Computed values

At the r2SCAN-L level, Si3C (P-3m1, no. 164) shows an electronic density of states near the Fermi level (within about 0.4 eV) of 0.151 states/eV per atom.
At the r2SCAN+rVV10+SOC level, a palladium substitutional on silver (site 1 of 3) in ordered SrAg2Sn0.5Ge1.5 (C222, no. 21) (on 1 of 12 sublattice sites) shows an electronic density of states near the Fermi level (within about 0.4 eV) of 0.408 states/eV per atom.
At the SCAN level, a neutral vacant niobium site in NbNi2Al3 (P4/mmm, no. 123) (24-atom simulation cell) shows an electronic density of states near the Fermi level (within about 0.4 eV) of 0.447 states/eV per atom.
At the r²SCAN level, neutral antisite arsenic on the sulfur sublattice in Y8GeAs4S3 (R-3m, no. 166) (32-atom simulation cell) shows an electronic density of states near the Fermi level (within about 0.4 eV) of 0.192 states/eV per atom.
At the LDA level, an aluminum substitutional on zinc in La2Rh3Zn (R-3m, no. 166) (on 1 of 4 sublattice sites) shows an electronic density of states near the Fermi level (within about 0.4 eV) of 0.462 states/eV per atom.
At the LDA level, a neutral vacant bismuth site (site 1 of 2) in InBi4Te7 (P-3m1, no. 164) (36-atom simulation cell) (remark: doubtful: the average over energy may be far from the value at the Fermi level itself, and can even change the other way) shows an electronic density of states near the Fermi level (within about 0.4 eV) of 0.229 states/eV per atom.
According to OFR2, Sc3NiAl5 (P31m, no. 157) has an electronic density of states near the Fermi level (within about 0.4 eV) of 0.368 states/eV per atom.
At the GGA-PBEsol level, ZrTaW2C4 (P2_1/m, no. 11) shows an electronic density of states near the Fermi level (within about 0.4 eV) of 0.294 states/eV per atom, a VRH shear modulus G of 195.8 GPa, an isotropic Young's modulus in the Voigt–Reuss–Hill (VRH) scheme of 489.0 GPa, a Poisson's ratio (Hill) of 0.249, a speed of sound (longitudinal, polycrystalline) of 6.705 km/s and a polycrystalline transverse sound velocity of 3.877 km/s.
According to r2SCAN+SOC, Ag substituting for Pd in Sc3Pd2Al3Si (P31m) (1 in 12) has an electronic density of states near the Fermi level (within about 0.4 eV) of 0.456 states/eV per atom.
According to r2SCAN-L, Mg2TaPd9 (P4/mmm, no. 123) has an electronic density of states near the Fermi level (within about 0.4 eV) of 0.691 states/eV per atom.
At the r²SCAN level, RhAl5 (I4/mcm, no. 140) shows an electronic density of states near the Fermi level (within about 0.4 eV) of 0.289 states/eV per atom.
At the optB88-vdW level, Hf2S (dihafnium sulfide) (P6_3/mmc, no. 194) shows an electronic density of states near the Fermi level (within about 0.4 eV) of 0.488 states/eV per atom.
According to r²SCAN, Mg8NiPd5Cu2 (P2/m, no. 10) has an electronic density of states near the Fermi level (within about 0.4 eV) of 0.378 states/eV per atom and a mixing enthalpy with respect to R-3m Mg4Pd3Cu and R-3m Mg4Ni3Cu of 4.973 meV atom⁻¹.
At the GGA-PBEsol level, Ni substituting for Al (site 2 of 4) in Sr2Ga3Al5 (C222) (1 in 15) shows an electronic density of states near the Fermi level (within about 0.4 eV) of 0.269 states/eV per atom.
According to MS-B86bl, a neutral Si-on-Au antisite in NpAu2Si2 (I4/mmm) (25-atom cell) has an electronic density of states near the Fermi level (within about 0.4 eV) of 1.126 states/eV per atom, a spin polarisation of the electronic states near the Fermi level of 70.52 %, a total spin moment ms of the cell of 20.57 μB and a largest local spin magnetic moment μ_spin of 3.886 μB.
According to optPBE-vdW, an oxygen substitutional on nitrogen (site 3 of 3) in ordered W0.2Mo0.8N (P-6m2, no. 187) (on 1 of 20 sublattice sites) has an electronic density of states near the Fermi level (within about 0.4 eV) of 0.547 states/eV per atom.
At the BEEF-vdW level, Ti3Bi (I4/mcm) shows an electronic density of states near the Fermi level (within about 0.4 eV) of 1.110 states/eV per atom.
According to GGA-PBEsol, a neutral Ca-on-Rh antisite in Ca2RhN2 (I4/mmm) (25-atom cell) has an electronic density of states near the Fermi level (within about 0.4 eV) of 0.596 states/eV per atom.
At the r2SCAN+SOC level, Au substituting for Cu (next to 6 Ag and 6 Cu) in Ag2Cu7 (R-3) (1 in 28) shows an electronic density of states near the Fermi level (within about 0.4 eV) of 0.285 states/eV per atom.
According to N12, a selenium substitutional on tellurium in Nb3AsTe3 (P6_3/m, no. 176) (on 1 of 18 sublattice sites) has an electronic density of states near the Fermi level (within about 0.4 eV) of 0.470 states/eV per atom.
According to GGA-PBEsol, an iron substitutional on cobalt in MgCo2P2 (I4/mmm, no. 139) (on 1 of 10 sublattice sites) has an electronic density of states near the Fermi level (within about 0.4 eV) of 0.541 states/eV per atom.
At the r²SCAN level, Co14AgRh (Cm, no. 8) shows an electronic density of states near the Fermi level (within about 0.4 eV) of 0.794 states/eV per atom, a spin polarisation of the electronic states near the Fermi level of -67.14 %, a largest local spin magnetic moment μ_spin of 1.962 μB and a mixing enthalpy with respect to Imm2 Co7Rh and Imm2 Co7Ag of 3.788 meV atom⁻¹.
Experimentally, FeSn2 (I4/mcm) has an ordered moment of 1.7 μB (for Fe, 5 K, magnetic structure in MAGNDATA). According to vdW-DF2, CuAl2-type iron distannide (remark: not the ground state) has an electronic density of states near the Fermi level (within about 0.4 eV) of 0.574 states/eV per atom, a spin polarisation of the electronic states near the Fermi level of -23.69 % and a largest local spin magnetic moment μ_spin of 1.698 μB.
According to r²SCAN, Pt3CuAl2 (P4/mmm, no. 123) has an electronic density of states near the Fermi level (within about 0.4 eV) of 0.295 states/eV per atom.
According to GGA-PBEsol, Zr2Pt12CuAg (I4/mmm) has an electronic density of states near the Fermi level (within about 0.4 eV) of 0.790 states/eV per atom and a mixing enthalpy with respect to P4/mmm ZrPt6Cu and P4/mmm ZrPt6Ag of 4.154 meV atom⁻¹.
At the vdW-DF level, a neutral vacant copper site in Ag5CuSn2 (Fmm2, no. 42) (32-atom simulation cell) shows an electronic density of states near the Fermi level (within about 0.4 eV) of 0.288 states/eV per atom.
At the r²SCAN level, a hafnium substitutional on zirconium in Zr4RhCo (I422, no. 97) (on 1 of 16 sublattice sites) shows an electronic density of states near the Fermi level (within about 0.4 eV) of 1.112 states/eV per atom.
According to r2SCAN+D3(BJ)+SOC, Hf4O (Pm-3m) has an electronic density of states near the Fermi level (within about 0.4 eV) of 0.672 states/eV per atom.
At the HSE level, a neutral B vacancy in CaPt3PdB (P6/mmm) (36-atom cell) shows an electronic density of states near the Fermi level (within about 0.4 eV) of 0.352 states/eV per atom.
According to HSE, LaPdHg (P31m, no. 157) has an electronic density of states near the Fermi level (within about 0.4 eV) of 0.579 states/eV per atom.
At the r²SCAN level, Nb4Si4BiSb3 (I4mm, no. 107) shows an electronic density of states near the Fermi level (within about 0.4 eV) of 0.216 states/eV per atom and a mixing enthalpy with respect to P4/nmm NbSiSb and P4/nmm NbSiBi of 7.156 meV atom⁻¹.
According to HSE, a zirconium substitutional on barium (site 1 of 2) in Ba2PtCu (R3m, no. 160) (on 1 of 14 sublattice sites) has an electronic density of states near the Fermi level (within about 0.4 eV) of 0.601 states/eV per atom.